| compound | space group | case | measured | functional | remark | result |
|---|---|---|---|---|---|---|
| Ga13Ge2 | R-3m | - | - | RPBE | doubtful | density of states N(E) averaged over approximately E$_{F}$ ± 0.4 eV 0.269 states/eV per atom |
| Ta5AlC6 | Pmmm | - | - | PBE | - | density of states N(E) averaged over approximately E$_{F}$ ± 0.4 eV 0.277 states/eV per atom |
| PbSi$_{6}$C$_{7}$ | R3m, rhombohedral | under biaxial strain of -1.5% in the (0001) plane, other dimensions fixed | - | RPBE | - | density of states N(E) averaged over approximately E$_{F}$ ± 0.4 eV 0.038 states/eV per atom |
| MgMn6Sn6 | P6/mmm | +2% biaxial strain in the (0001) plane | unstrained MgMn6Sn6 (P6/mmm): ordered moment = 2.29 μB (single crystal, for Mn, 5 K, single-crystal neutron diffraction) | LDA | - | density of states N(E) averaged over approximately E$_{F}$ ± 0.4 eV 0.663 states/eV per atom; spin polarisation of the electronic states near the Fermi level -28.16 %; largest single-site spin moment (m$_{max}$) 2.221 μ_B |
| ZrWAlC | P3m1, trigonal | P3m1 ordered phase, 33% dissimilar pairs | - | r2SCAN | - | density of states N(E) averaged over approximately E$_{F}$ ± 0.4 eV 0.443 states/eV per atom; energy relative to the P$\bar{6}$m2 ordering -20.04 meV per atom |
| CdCoO$_{2}$ | Pmc2$_{1}$, orthorhombic | FM spin arrangement | - | PBEsol | doubtful | density of states N(E) averaged over approximately E$_{F}$ ± 0.4 eV 0.569 states/eV per atom |
| Al$_{2}$B$_{4}$N$_{3}$Sb$_{3}$ | P3m1, trigonal | - | - | PBE+rVV10L | - | density of states N(E) averaged over approximately E$_{F}$ ± 0.4 eV 0.257 states/eV per atom |
| Sn$_{3}$C$_{2}$Ge | P6$_{3}$mc, hexagonal | under biaxial strain of -2.25% in the (0001) plane | - | revTPSS | - | density of states N(E) averaged over approximately E$_{F}$ ± 0.4 eV 0.331 states/eV per atom; elastic strain energy 5.978 meV per atom; mean in-plane stress (negative in compression) -0.777 GPa |
| Nb$_{3}$CS$_{2}$ | P$\bar{3}$m1, trigonal | - | - | LAK | - | density of states N(E) averaged over approximately E$_{F}$ ± 0.4 eV 0.640 states/eV per atom |
| Ni$_{8}$GeSi$_{7}$ | Pm, monoclinic | - | - | PBE | - | density of states N(E) averaged over approximately E$_{F}$ ± 0.4 eV 0.291 states/eV per atom |
| CoCuAl$_{2}$ | Cmmm, orthorhombic | - | - | LDA | doubtful | density of states N(E) averaged over approximately E$_{F}$ ± 0.4 eV 0.605 states/eV per atom |
| MnSe2 | Pa-3 | - | MnSe2 (pyrite, Pa-3): ordered moment = 5 μB (for Mn) | LDA | - | density of states N(E) averaged over approximately E$_{F}$ ± 0.4 eV 0.827 states/eV per atom; spin polarisation of the electronic states near the Fermi level -87.73 %; largest single-site spin moment (m$_{max}$) 1.107 μ_B |
| CuNi$_{2}$O$_{3}$ | C2/m, monoclinic | - | - | PBEsol | - | density of states N(E) averaged over approximately E$_{F}$ ± 0.4 eV 0.460 states/eV per atom; spin polarisation of the electronic states near the Fermi level -9.88 %; largest single-site spin moment (m$_{max}$) 1.211 μ_B |
| Ta$_{4}$NbVN$_{6}$ | P$\bar{6}$, hexagonal | - | - | r2SCAN | - | density of states N(E) averaged over approximately E$_{F}$ ± 0.4 eV 0.165 states/eV per atom |
| Hf$_{5}$NbN$_{6}$ | P$\bar{3}$m1, trigonal | under biaxial strain of +1% in the (0001) plane | - | LDA | - | density of states N(E) averaged over approximately E$_{F}$ ± 0.4 eV 0.307 states/eV per atom; elastic strain energy 3.523 meV per atom; mean in-plane stress (negative in compression) 4.838 GPa |
| spinel iron chromium sulfide | - | under an applied pressure of 2 GPa | FeCr2S4 (Fd-3m) at ambient pressure: ordered moment = 3.69 μB (for Fe, 4 K, neutron powder diffraction) | r2SCAN | - | density of states N(E) averaged over approximately E$_{F}$ ± 0.4 eV 0.370 states/eV per atom; spin polarisation of the electronic states near the Fermi level 98.13 %; largest single-site spin moment (m$_{max}$) 3.283 μ_B |
| ZrTi$_{6}$N$_{7}$ | R$\bar{3}$m, rhombohedral | under an applied pressure of 20 GPa | - | LDA | - | density of states N(E) averaged over approximately E$_{F}$ ± 0.4 eV 0.381 states/eV per atom |
| Ca4Mg7Zn | Amm2 | +2% biaxial strain in the (001) plane, other dimensions held | - | LDA | - | density of states N(E) averaged over approximately E$_{F}$ ± 0.4 eV 0.664 states/eV per atom; mean in-plane stress (negative in compression) 1.669 GPa |
| CuCoS$_{2}$ | P$\bar{6}$m2, hexagonal | - | - | PBE | - | density of states N(E) averaged over approximately E$_{F}$ ± 0.4 eV 0.717 states/eV per atom; spin polarisation of the electronic states near the Fermi level -41.62 %; largest single-site spin moment (m$_{max}$) 1.581 μ_B |
| WMo2ReS8 | Pmm2 | -2.4% uniaxial strain along [010] | - | rev-vdW-DF2 | - | density of states N(E) averaged over approximately E$_{F}$ ± 0.4 eV 0.244 states/eV per atom; elastic strain energy 2.201 meV per atom; σ (uniaxial, tension positive) -1.500 GPa |
| TaZrN$_{2}$ | P$\bar{6}$, hexagonal | at the lattice parameters of TaVN$_{2}$ | - | RPBE | - | density of states N(E) averaged over approximately E$_{F}$ ± 0.4 eV 0.314 states/eV per atom |
| Mn$_{3}$CoCu$_{2}$Al$_{6}$ | P2/m, monoclinic | under an applied pressure of 4.5 GPa | - | PBE | - | density of states N(E) averaged over approximately E$_{F}$ ± 0.4 eV 0.483 states/eV per atom; spin polarisation of the electronic states near the Fermi level -20.62 %; largest single-site spin moment (m$_{max}$) 2.136 μ_B |
| Fe (iron) | I4/mmm, tetragonal | - | Fe (γ (fcc)): ordered moment = 0.7 μB (for Fe, precipitates in fcc copper, 1.5-4.6 K, neutron diffraction) | LDA | doubtful | density of states N(E) averaged over approximately E$_{F}$ ± 0.4 eV 1.582 states/eV per atom; largest single-site spin moment (m$_{max}$) 0.000 μ_B |
| WNb2VO8 | Pm | +3% uniaxial strain along [100] | - | PBE | - | density of states N(E) averaged over approximately E$_{F}$ ± 0.4 eV 0.577 states/eV per atom; largest single-site spin moment (m$_{max}$) 0.000 μ_B |